Computed values

Crystal	Space group	Case	Theory	Remark	Result	experiment
monoclinic Cd3S4Zn	Cm	-	PBE+D3(BJ)	-	calculated lowest direct band-gap energy E_dir 1.267 eV	-
SnPbSi4Ge6	Pm	-4.5% biaxial strain in the (010) plane	optB88-vdW	-	average DOS within approximately ±0.4 eV of the Fermi level 0.078 states/eV per atom; strain energy 43.28 meV/atom; mean in-plane stress σ_∥ (positive = tensile) -6.135 GPa	-
cubic CeOSe	F-43m	at the lattice parameters of CeOS	r²SCAN	-	calculated band gap 1.28 eV	-
monoclinic AlLa2LuO6	C2/m	uniaxially strained by +0.8% along [001]	TPSS	-	electron effective mass m* 1.02 m₀	-
orthorhombic HfO8V2W	Cmmm	ISPIN = 1	HSE06	-	calculated band gap 0.00 eV	-
trigonal LuO3Sc	P3m1	-	PBEsol	-	low-frequency dielectric constant 21.5	-
orthorhombic chromium thiobromide (CrSBr)	Pmmn	uniaxially strained by +0.8% along [001]	rSCAN	-	maximum atom-resolved spin moment 2.876 μ_B	unstrained CrSBr (orthorhombic FeOCl-type, Pmmn): ordered moment = 3.09 μB (for Cr, 1.8 K, neutron powder diffraction)
orthorhombic AgBi2In	Immm	+1% (001) biaxial strain	PBE	doubtful	strain energy 0.837 meV/atom	-
Cd2SeTe	P3m1	+1.5% biaxial strain in the (0001) plane	bond-order (force field)	-	volume 31.2 Å³ per atom	-
YPdGa2	Cmmm	-	WC	-	average DOS within approximately ±0.2 eV of the Fermi level 0.517 states/eV per atom	-
boron nitride (BN)	-	nanosheet, both in-plane lattice constants changed by -1%	PBE	-	ionization energy 5.78 eV	-
trigonal Al3AsP2	P-3m1	-	r²SCAN	-	unit-cell edge length a 3.598 Å; unit cell dimension c 8.960 Å; mass density 3.601 g/cm3; avg. NN distance r_NN 2.532 Å; shortest Al–neighbor distance in the first coordination shell 2.505 Å; longest Al bond length in the first coordination shell 2.633 Å	-
Al4Se3S	P3m1	-	PBE+D3	-	heat of formation -0.76 eV per atom	-
Hf2Zr2C3N	R3m	+1% uniaxial strain along [0001]	SCAN	-	calculated band gap 0.00 eV	-
Li2AgPb	F-43m	-	rev-vdW-DF2	-	heat of formation -0.24 eV per atom	-
orthorhombic manganese tetraboride (MnB4)	Immm	ISPIN = 1	PBEsol	-	unit-cell edge length a 2.919 Å; b lattice parameter 4.603 Å; unit cell dimension c 5.344 Å; mass density 4.541 g/cm3; avg. NN distance r_NN 1.773 Å	MnB4 (monoclinic): density = 4.45 g/cm³ (theoretical density from lattice)